DFT-r2SCAN predicts that Ag₃ClRu₄SeTe₈ [Pm, #6] has a modulus of elasticity in shear of 40 GPa and a tensile modulus of 104 GPa.
r2SCAN+rVV10 gives CsI₈In₄La [P1, #1] a bulk elastic modulus of 13 GPa.
r2SCAN+rVV10 predicts that the (110) surface of chalcopyrite AlLiTe₂ has a surface formation energy of 0.49 J m⁻².
DFT-r2SCAN gives Cu₃SbSn₂ [P6₃/mmc, #194] a phonon-limited resistivity at 300 K along the most conductive direction (r2SCAN) of 9.29 micro-ohm cm, a resistivity ratio of the least conductive to the most conductive direction at the r2SCAN level of 1.38, a phonon-limited resistivity at 77 K from the Ziman formula (r2SCAN) of 2.05 micro-ohm cm, a temperature coefficient of the phonon-limited resistivity at 300 K in r2SCAN of 0.347 % per K, a Drude momentum relaxation time at T = 300 K calculated with r²SCAN of 8.6 fs and a r2SCAN plasma frequency of 7.47 eV.
DFT-r2SCAN gives the (010) surface of AlCuGaNb [Pmmm, #47] a surface formation energy of 2.04 J m⁻².
r2SCAN+rVV10 predicts that the (101) surface of Be₂CdTe₃ [P4₂/mnm, #136] has a surface formation energy of 0.38 J m⁻².
DFT-PBEsol gives Cr₁₂GaN₆ [R3̄, #148] a D_calc of 7.18 g/cm^3, a decomposition energy ΔEd (compound minus competing phases) of 71 meV per atom and a density of states at the Fermi level of 0.88 per eV per atom.
DFT-r2SCAN predicts that the (011) surface of LaGaSnO5 [Pbam] has a surface formation energy of 1.33 J m⁻².
the Boltzmann equation for a metal (on r2SCAN's electron-phonon coupling, with PBEsol's spin-orbit correction) predicts that O₁₂OsRe₂W [R3̄m, #166] (spin-orbit: if heavy) has a phonon-limited electrical resistivity at 300 K of 16.29 micro-ohm cm, a minimum over directions of the phonon-limited resistivity ρ at 300 K (r2SCAN, with SOC correction if any) of 11.53 micro-ohm cm, a ρ_max/ρ_min over directions (r2SCAN, SOC-corrected where applicable) of 8.19, a r2SCAN electron mean free path at 300 K, including any spin-orbit correction of 17.4 nm, a Drude relaxation time at 300 K (r2SCAN, with any spin-orbit correction) of 28.0 fs and a ρ(300 K) for 8 nm × 8 nm wire (r2SCAN, SOC-corrected where applicable) of 28.4 micro-ohm cm.
DFT-r2SCAN predicts that O₅TiW [P2₁/c, #14] has a bulk elastic modulus of 129 GPa.
DFT-r2SCAN predicts that AlF3 [P4/nmm] has a r2SCAN high-frequency relative permittivity of 1.85.
DFT-r2SCAN gives the (2-1-11) surface of Mo2AlSi3 [P3112] a surface formation energy of 2.26 J m⁻².
DFT-HSE06 predicts that LiErMgWN4 [Pc] (remark: 4f levels left out) has a calculated Eg (direct) of 4.22 eV and a calculated Eg^SOC of 3.69 eV.
As measured, O3Sm2 (C2/m) has a bulk modulus of 125 GPa (polycrystal, fit of published Young's and shear moduli to zero porosity and 0 degC). DFT-r2SCAN gives B-type O₃Sm₂ a bulk elastic modulus of 143 GPa.
r2SCAN+rVV10 predicts that MgSn3Se4S2Cl2 [P-3m1] has a modulus of elasticity in shear of 18 GPa and a tensile modulus of 45 GPa.
Boltzmann equation in the hybrid HSE06 gives CuLaO₃ [Pnma, #62] (temperature: 300) a direction-averaged lattice thermal conductivity κ_lat at 300 K from the HSE06 phonon BTE of 8.48 W/(m K), a κL along the lowest-κL direction (HSE06, 300 K) of 5.21 W/(m K), a HSE06 anisotropy ratio (max/min) of the lattice thermal conductivity at 300 K of 2.5, a mean relative phonon linewidth at 300 K (HSE06) of 1.6 % and an off-diagonal share of the lattice thermal conductivity at 300 K in an HSE06 BTE calculation of 3.82 %.
Experiment gives In2Se3 (phase not stated) an electron mass of 0.24 m_e. HSE06 with spin-orbit coupling where it matters, over all directions gives In₂Se₃ [Cm, #8] (carriers: both) a CBM effective mass of 0.43 m₀.
the RPA on the spins' coupling (on r2SCAN+U's orbitals) gives BiFe₂GdO₆ [Pmc2₁, #26] an energy of antiparallel relative to parallel spins in the random phase approximation of -122 meV per magnetic atom.
r2SCAN+rVV10 gives In4ZrTiSe10 [P1] a magnetic moment of 0.00 μB/atom.
DFT-r2SCAN gives In₃Li₂Sn₃ [P3̄m1, #164] a formation energy from the elements of -0.21 eV per atom.
r2SCAN, from the optical spectrum gives HgInO₂ [R3̄m, #166] an intraband plasma energy ħω_p of 2.86 eV.
DFT-HSE06 gives AgScTe2 [P3m1] a calculated Eg (direct) of 1.84 eV, a D_calc of 5.77 g/cm^3 and a decomposition energy ΔEd (compound minus competing phases) of 28 meV per atom.
DFT-r2SCAN gives the (100) surface of TlPaO3 [Pm-3m] (remark: may be polar) a surface formation energy of 1.34 J m⁻².
Boltzmann equation in PET-MAD, on a structure that the potential relaxed and DFT didn't gives Ir2Sb3As3 [R-3] (temperature: 300, grain: 50) an average lattice thermal conductivity at 300 K from the Boltzmann transport equation with a machine-learned potential of 13.63 W/(m K), a phonon thermal conductivity in the direction of highest conductivity at 300 K from Boltzmann transport calculations with an ML potential of 14.43 W/(m K), a min. principal κL (300 K, BTE, MLIP) of 13.23 W/(m K), a κL,max/κL,min at 300 K (MLIP, BTE) of 1.09, a directionally averaged lattice thermal conductivity κL of the isotopically pure crystal at 300 K from the phonon BTE with an ML potential of 13.69 W/(m K) and an average fractional linewidth Γ/ω at T = 300 K from the phonon BTE with an ML potential of 0.33 %.